[r2SCAN+U] CrMnF5 [#15]: highest phonon frequency = 691 cm-1, highest longitudinal phonon frequency at gamma = 691 cm-1, mean phonon frequency = 286 cm-1, Debye temperature of the mean phonon frequency = 549 K, widest phonon gap = 0 cm-1, zero point energy = 53.2 meV/atom
[r²SCAN] VPt8 [I4/mmm]: highest phonon frequency = 215 cm-1, mean phonon frequency = 129 cm-1, Debye temperature of the mean phonon frequency = 247 K, widest phonon gap = 0 cm-1, zero point energy = 23.9 meV/atom, isochoric specific heat at 298 K = 0.134 J/(g K)
[r2SCAN+rVV10] In4Bi2S9 [#11]: highest phonon frequency = 365 cm-1, highest longitudinal phonon frequency at gamma = 365 cm-1, mean phonon frequency = 181 cm-1, Debye temperature of the mean phonon frequency = 347 K, widest phonon gap = 0 cm-1, zero point energy = 33.6 meV/atom
[r²SCAN] SnLi2S3 [#15]: highest phonon frequency = 384 cm-1, mean phonon frequency = 208 cm-1, Debye temperature of the mean phonon frequency = 398 K, widest phonon gap = 0 cm-1, zero point energy = 38.6 meV/atom, isochoric specific heat at 298 K = 0.596 J/(g K)
[r²SCAN] Na2MnCr2Se6 [C2/m] (remark: may be too low, without LO-TO splitting): highest phonon frequency = 290 cm-1
[r²SCAN] CaS2O7 [#2]: highest phonon frequency = 1357 cm-1, highest longitudinal phonon frequency at gamma = 1357 cm-1, mean phonon frequency = 514 cm-1, Debye temperature of the mean phonon frequency = 987 K, widest phonon gap = 245 cm-1, zero point energy = 95.6 meV/atom
[r²SCAN] PbO2 [#12] (remark: may be too low, without LO-TO splitting): highest phonon frequency = 647 cm-1
[r2SCAN+U+rVV10] VCl3 [#2]: highest phonon frequency = 393 cm-1, highest longitudinal phonon frequency at gamma = 393 cm-1, mean phonon frequency = 207 cm-1, Debye temperature of the mean phonon frequency = 396 K, widest phonon gap = 15 cm-1, zero point energy = 38.4 meV/atom
[r²SCAN] TaTi3N4 [#221]: highest phonon frequency = 651 cm-1, mean phonon frequency = 362 cm-1, Debye temperature of the mean phonon frequency = 695 K, widest phonon gap = 218 cm-1, zero point energy = 67.4 meV/atom, isochoric specific heat at 298 K = 0.398 J/(g K)
[r²SCAN] AgLaCaF6 [#143]: highest phonon frequency = 426 cm-1, highest longitudinal phonon frequency at gamma = 426 cm-1, mean phonon frequency = 220 cm-1, Debye temperature of the mean phonon frequency = 421 K, widest phonon gap = 0 cm-1, zero point energy = 40.9 meV/atom
[r²SCAN] Au [#225]: highest phonon frequency = 142 cm-1, mean phonon frequency = 82 cm-1, Debye temperature of the mean phonon frequency = 157 K, widest phonon gap = 0 cm-1, zero point energy = 15.2 meV/atom, isochoric specific heat at 298 K = 0.125 J/(g K) [expt.: Debye temperature = 175 K (resistivity, electrical conductivity)]
[r²SCAN] PdP3O9 [P-1]: highest phonon frequency = 1275 cm-1, highest longitudinal phonon frequency at gamma = 1265 cm-1, mean phonon frequency = 530 cm-1, Debye temperature of the mean phonon frequency = 1016 K, widest phonon gap = 134 cm-1, zero point energy = 98.5 meV/atom
[r²SCAN] C14 Mn2Ti: highest phonon frequency = 375 cm-1, mean phonon frequency = 212 cm-1, Debye temperature of the mean phonon frequency = 406 K, widest phonon gap = 0 cm-1, zero point energy = 39.4 meV/atom, isochoric specific heat at 298 K = 0.433 J/(g K)
[r²SCAN] In2TeO6 [#150]: highest phonon frequency = 769 cm-1, mean phonon frequency = 377 cm-1, Debye temperature of the mean phonon frequency = 724 K, widest phonon gap = 47 cm-1, zero point energy = 70.2 meV/atom, isochoric specific heat at 298 K = 0.368 J/(g K)
[r²SCAN] Ge3P4 [#215]: highest phonon frequency = 392 cm-1, highest longitudinal phonon frequency at gamma = 386 cm-1, mean phonon frequency = 241 cm-1, Debye temperature of the mean phonon frequency = 462 K, widest phonon gap = 18 cm-1, zero point energy = 44.8 meV/atom
[r2SCAN+rVV10] MnMg3Se4 [#31]: highest phonon frequency = 331 cm-1, highest longitudinal phonon frequency at gamma = 331 cm-1, mean phonon frequency = 182 cm-1, Debye temperature of the mean phonon frequency = 348 K, widest phonon gap = 39 cm-1, zero point energy = 33.8 meV/atom
[r²SCAN] CdPbOCl2 [#14]: highest phonon frequency = 505 cm-1, highest longitudinal phonon frequency at gamma = 505 cm-1, mean phonon frequency = 172 cm-1, Debye temperature of the mean phonon frequency = 331 K, widest phonon gap = 62 cm-1, zero point energy = 32.1 meV/atom
[r²SCAN] YSr2SbO6 [#148]: highest phonon frequency = 757 cm-1, mean phonon frequency = 309 cm-1, Debye temperature of the mean phonon frequency = 592 K, widest phonon gap = 89 cm-1, zero point energy = 57.4 meV/atom, isochoric specific heat at 298 K = 0.418 J/(g K)
[r²SCAN] Ca3In2P4 [Pnnm]: highest phonon frequency = 348 cm-1, highest longitudinal phonon frequency at gamma = 348 cm-1, mean phonon frequency = 189 cm-1, Debye temperature of the mean phonon frequency = 362 K, widest phonon gap = 0 cm-1, zero point energy = 35.1 meV/atom
[r²SCAN] Mn2BaAs2 [#139]: highest phonon frequency = 248 cm-1, highest longitudinal phonon frequency at gamma = 246 cm-1, mean phonon frequency = 143 cm-1, Debye temperature of the mean phonon frequency = 274 K, widest phonon gap = 0 cm-1, zero point energy = 26.6 meV/atom [expt.: Debye temperature = 246 K (tetragonal ThCr2Si2-type, calorimetric, low-temperature heat capacity)]
[r²SCAN] TaGa3Ba3Si2O14 [#150]: highest phonon frequency = 1033 cm-1, highest longitudinal phonon frequency at gamma = 1028 cm-1, mean phonon frequency = 385 cm-1, Debye temperature of the mean phonon frequency = 739 K, widest phonon gap = 95 cm-1, zero point energy = 71.7 meV/atom
[r²SCAN] alpha-P3N5 [#15]: highest phonon frequency = 1537 cm-1, highest longitudinal phonon frequency at gamma = 1537 cm-1, mean phonon frequency = 641 cm-1, Debye temperature of the mean phonon frequency = 1229 K, widest phonon gap = 116 cm-1, zero point energy = 119.1 meV/atom
[r²SCAN] ordered Zr0.25Ti0.75N [#65]: highest phonon frequency = 618 cm-1, mean phonon frequency = 369 cm-1, Debye temperature of the mean phonon frequency = 708 K, widest phonon gap = 135 cm-1, zero point energy = 68.7 meV/atom, isochoric specific heat at 298 K = 0.520 J/(g K)
[r2SCAN+U] NiMg2O3 [#71]: highest phonon frequency = 670 cm-1, highest longitudinal phonon frequency at gamma = 664 cm-1, mean phonon frequency = 377 cm-1, Debye temperature of the mean phonon frequency = 723 K, widest phonon gap = 0 cm-1, zero point energy = 70.1 meV/atom